First-principles data

1. tetragonal AuIn in P4/mmm, #123: DFT (r2SCAN) density of states within about 0.2 eV of the Fermi energy 0.261 states/eV per atom, ⟨vF⟩ 13.30 10⁵ m/s
2. PdCoOS in R3m, -1.2% uniaxial strain along [0001]: AM05 E_strain 2.029 meV per atom, longitudinal stress in uniaxial tension (+) or compression (−) -4.603 GPa
3. rhombohedral ScCuO2, P = 4.5 GPa: DFT-PBEsol (V − V0)/V0 -2.971 %
4. fluorite-type SiO2: non-SCC DFTB (tight binding) E − E(Imma) 1586 meV per atom
5. LiCuAl2 in Fm-3m, on the lattice of LiPdAl2: PET-OMAD-S (machine-learned potential) lowest optical phonon frequency at Γ (imaginary shown as negative) 165.1 cm-1
6. CdSn2O5 in Cmcm, -1.5% biaxial strain in the (001) plane: DFT-PBE atomic volume 14 Å3/atom
7. tetragonal CoNi3 in P4/mmm, #123: rSCAN magnetic moment per atom 1.0 μB per atom [expt.: Co0.25Ni0.75 (alloy, fcc, Fm-3m): saturation moment per atom = 0.876 μB (298 K)]
8. trigonal Sn4C3Ge in P3m1, #156, biaxially strained by +0.75% in the (11-20) plane: PW91 atomic volume 20 Å3/atom
9. tetragonal BaGa2 in P4/nmm, #129: DFT-PBEsol compression modulus 30 GPa
10. Si in I4/mmm, started as I4/mmm: RPBE (remark: doubtful: it includes the strain energy of another functional's geometry) total energy with respect to the diamond structure 610.2 meV per atom
11. GaN, P = 9 GPa: PET-OMat-S (machine-learned potential) atomic volume 11 Å3/atom [expt.: GaN (P63mc) at ambient pressure: volume = 11.52 Å³/atom (diffraction)]
12. orthorhombic AuSn8Sb in C222, #21, biaxially strained by +1.5% in the (010) plane: DFT-PBEsol atomic volume 27 Å3/atom
13. GeBiSbTe4, nanosheet, +3% uniaxial strain along the shortest lattice vector: hybrid DFT (HSE06) calculated electronic band gap 1.0 eV
14. monoclinic ZrTi2SnTe8 in C2/m, #12, uniaxial [010] strain of -0.75%: PBE+D3(BJ) density of states within about 0.4 eV of the Fermi energy 0.519 states/eV per atom, E_strain 0.223 meV per atom, longitudinal stress in uniaxial tension (+) or compression (−) -0.314 GPa
15. trigonal S in P3221, #154: PET-OMat-S (machine-learned potential) (remark: without LO-TO splitting) highest optical phonon frequency at Γ 487 cm-1 [expt.: S (orthorhombic (rhombic), Fddd): highest zone-centre phonon = 477 cm⁻¹ (100 K, Raman-active Ag internal mode, Raman scattering)]
16. TaW3Si8 in C2/m, +3% uniaxial strain along [100]: DFT-PBE d_max from W to its first coordination shell 2.737 Å, mean transverse strain ε_trans -0.511 %